Computed values

MACE-MPA-0 (machine-learned potential) predicts that Mn₅Co₄Ni in P4/mmm, tetragonal has an elastic stiffness c44 of 135.7 GPa, a polycrystalline Poisson's ratio ν (Hill average) of 0.266, a polycrystalline P-wave velocity of 6.179 km/s, a polycrystalline transverse sound velocity of 3.491 km/s and an elastic Debye temperature θ_D of 504.3 K.

PBEsol predicts that KMgAs in P4/nmm has a ΔE_f of -0.68 eV per atom.

PBE predicts that rock-salt ZrN in Fm-3m (+1.5% biaxial strain in the (001) plane) has a mean density of states in a window of roughly ±0.2 eV centred on E_F of 0.344 states/eV per atom, a mean magnitude of the group velocity on the Fermi surface of 9.820 10⁵ m/s, a strain energy of 9.263 meV per atom and a half-trace of the in-plane stress tensor (compression negative) of 7.899 GPa.

r²SCAN+rVV10 predicts that CaPbTi₂O₅S in Amm2, orthorhombic (pressure: 10 GPa) has a computed E_g^dir of 1.765 eV.

LDA gives orthorhombic AgF₂ (-3% uniaxial strain parallel to [100]) a computed energy gap of 0.00 eV. As measured, unstrained AgF2 (alpha-AgF2, Pbca) has a band gap of 2.2 eV (ceramic, spectroscopic ellipsometry).

PBEsol predicts that HfZr₃O₈ in Pmm2, orthorhombic (-2.4% uniaxial strain parallel to [010]) has a hole effective mass (harmonic mean over directions) of 1.152 m₀, a strain energy of 5.077 meV per atom and a uniaxial tensile stress (negative in compression) of -6.004 GPa.

r²SCAN gives InGa₂N₃ in P6₃mc, hexagonal (+1% uniaxial strain parallel to [112̄0]) a computed energy gap of 0.89 eV.

PBE+D3(BJ) predicts that In₄Se₃S in P3m1, trigonal has an elastic stiffness c13 of 13.71 GPa, an elastic stiffness c33 of 34.77 GPa and an elastic stiffness c44 of 10.37 GPa.

PBE+D3(BJ) predicts that rock-salt LaAs in Fm-3m (-3.6% biaxial strain in the (001) plane, other dimensions held) (remark: without LO-TO splitting) has a top zone-centre optical mode of 178 cm-1.

LDA gives GaBPSb in P3m1, trigonal ((101̄0)-plane biaxial strain: +0.8%) a unit-cell parameter c of 6.274 Å, a density ρ of 5.136 g/cm³, a nearest-neighbor distance averaged over all atoms of 2.141 Å, a shortest Sb nearest-neighbour distance of 2.286 Å, a maximum first-shell bond length around antimony of 2.295 Å and an ε_⊥ (normal to the (101̄0) plane) of -0.313 %.

PBEsol gives NaSi₂N₃ in Cmc2₁, orthorhombic (under +3.38% shear between [100] and [001]) a nearest-neighbor distance averaged over all atoms of 1.829 Å, a shortest Na nearest-neighbour distance of 2.401 Å and a maximum first-shell bond length around sodium of 2.595 Å.

GW (G0W0@PBE) predicts that ScAl3N4 in Pm-3m (at 4 GPa) has a computed energy gap of 3.55 eV.

WC gives ScInN₂ in P4/mmm, tetragonal a computed E_g^dir of 0.922 eV.

optB88-vdW predicts that RuCoGaAl in P4mm, tetragonal has a mean density of states in a window of roughly ±0.2 eV centred on E_F of 0.595 states/eV per atom and a mean magnitude of the group velocity on the Fermi surface of 3.541 10⁵ m/s.

PBEsol predicts that MgHg₃ZnTe₅ in Imm2, orthorhombic ((100)-plane biaxial strain: -0.75%) has a strain energy of 0.824 meV per atom and a half-trace of the in-plane stress tensor (compression negative) of -0.516 GPa.

SevenNet-0+D3(BJ) (machine-learned potential) gives M'-YTaO4 in P2/c (at 5 GPa) a mean atomic volume of 12.0 Å3/atom. Measurements on YTaO4 (P2/c) at ambient pressure find a volume of 12.21 Å³/atom (diffraction).